DFT results

NaFe₂O₄ (space group Cm) by DFT (r2SCAN) -> crystal density 4.18 g/cm3, ΔE vs. competing phases 101 meV/atom, E_coh 4.66 eV per atom
KRh4Zn2P2 (space group P4/mmm) by DFT (r2SCAN) -> crystal density 6.96 g/cm3, ΔE vs. competing phases 45 meV/atom, E_coh 4.22 eV per atom, electronic density of states at the Fermi level N(E_F) 0.34 per eV per atom
FeF₃ (space group C2) by r2SCAN+U -> V/N 12.5 A^3/atom; vs experiment: FeF3 (R-3c): volume = 12.98 Å³/atom (diffraction)
LiMgIn₂P₃ (space group I-4m2) by DFT (r2SCAN) -> V/N 22.4 A^3/atom
Li₄CuCl₅ (space group C2/m) by DFT (r2SCAN) -> ΔE_f -1.73 eV per atom
NP-LaPtSn by DFT-PBEsol -> crystal density 10.71 g/cm3, electronic density of states at the Fermi level N(E_F) 0.76 per eV per atom
ZnCrF₆ (space group R-3) by hybrid DFT (HSE06) -> theoretical smallest valence-to-conduction band separation at the same k-point 3.20 eV
RbAlF₄ (space group P4/mbm) by the RPA on formation and cohesion (on PBEsol's orbitals) -> ΔE_f^RPA -3.57 eV per atom, cohesive energy in the random-phase approximation 4.63 eV per atom
BiInTe₂ (space group R-3m) by r2SCAN+rVV10 -> crystal density 7.33 g/cm3, ΔE vs. competing phases 44 meV/atom, E_coh 2.84 eV per atom, electronic density of states at the Fermi level N(E_F) 0.03 per eV per atom
ordered Na₁.₅Li₀.₅O (space group Ibam) by DFT (r2SCAN) -> ΔE_f -1.45 eV per atom
TlBiS2 (space group Fd-3m) by DFT-PBE -> crystal density 7.19 g/cm3, ΔE vs. competing phases 16 meV/atom, E_coh 3.07 eV per atom
LiMgAlF6 (space group R3) by DFT (r2SCAN) -> net spin moment 0.00 μB/atom
Na2MgCuH6 (space group Fm-3m) by DFT (r2SCAN) -> V/N 9.8 A^3/atom
YNi₂B₂ (space group I4/mmm) by DFT (r2SCAN) -> theoretical bandgap 0.00 eV
GeVBr₂Cl₂ (space group I2₁2₁2₁) by r2SCAN+U -> crystal density 3.51 g/cm3
P₂Te₃ (space group P2₁), non-spin-polarized by r2SCAN+rVV10 -> V/N 30.8 A^3/atom
YPd2Ge (space group Pnma) by DFT-PBE -> ΔE_f -0.91 eV per atom
CsTl₂Bi (space group Fm-3m) by DFT-PBE -> crystal density 8.22 g/cm3, ΔE vs. competing phases 51 meV/atom, E_coh 1.96 eV per atom, electronic density of states at the Fermi level N(E_F) 0.27 per eV per atom
Ba₂Bi₂O₂Se₃ (space group C2/m) by r2SCAN+rVV10 -> ΔE_f -1.74 eV per atom
Li2MnVF6 (space group R3) by r2SCAN+U -> V/N 11.0 A^3/atom
La3Bi2Sb (space group P-3m1) by DFT (r2SCAN) -> crystal density 7.27 g/cm3, ΔE vs. competing phases 0 meV/atom, E_coh 4.54 eV per atom, electronic density of states at the Fermi level N(E_F) 0.067 per eV per atom
CsFeVSe4 (space group I-4), double counting: following, kelvin: 600 by PBEsol+DMFT at 600 K, paramagnetic -> DMFT band gap in the paramagnetic phase 0.6 eV, DMFT long-time local moment along one axis in the paramagnetic state, maximum over sites 3.7 Bohr magnetons, highest DMFT-calculated instantaneous local moment along the quantization axis 3.81 Bohr magnetons
Rb₇Br₉ (space group P2/m) by evGW0 -> theoretical bandgap 5.39 eV
ZnNi₃CoO₄(PO₄) (space group Cm) by DFT (r2SCAN) -> net spin moment 0.14 μB/atom